Simulation summary

Fe6Ni3SiGe2 (Imm2) by DFT-PBEsol => formation enthalpy -0.2 eV/atom
trigonal Zn2GaAl2 (P-3m1) by hybrid DFT (HSE06) (remark: without LO-TO splitting) => highest Γ-point phonon frequency 242 cm^-1
FeAlO4 (P21/c), on the lattice of RuAlO4 by hybrid DFT (HSE06) => magnetic moment 0.5 μB/atom
KAgCdS2 (P2/c) by DSH+SOC => calculated min. direct gap 4.128 eV [expt.: KAgCdS2 (alloy, P-3m1): band gap 1.92 eV (diffuse reflectance)]
tetragonal Sr2PdH4 (I4/mmm) by DFT-PBEsol => bulk modulus 42 GPa
α-TeO2, +2.4% uniaxial strain along [100], other dimensions held by HSE12s+SOC => calculated min. direct gap 4.181 eV [expt.: unstrained TeO2 (alpha-TeO2 (paratellurite), P41212): smallest direct gap 3.79 eV (powder, diffuse reflectance spectroscopy)]
hexagonal BaPd3Ga2 (P6/mmm) by MACE-MPA-0 (machine-learned potential) => lowest zone-center optical phonon frequency (negative if imaginary) 38.86 cm^-1
tetragonal Ag2CuAuSb2 (P-4m2) by hybrid DFT (HSE06) => volume 20 Å^3/atom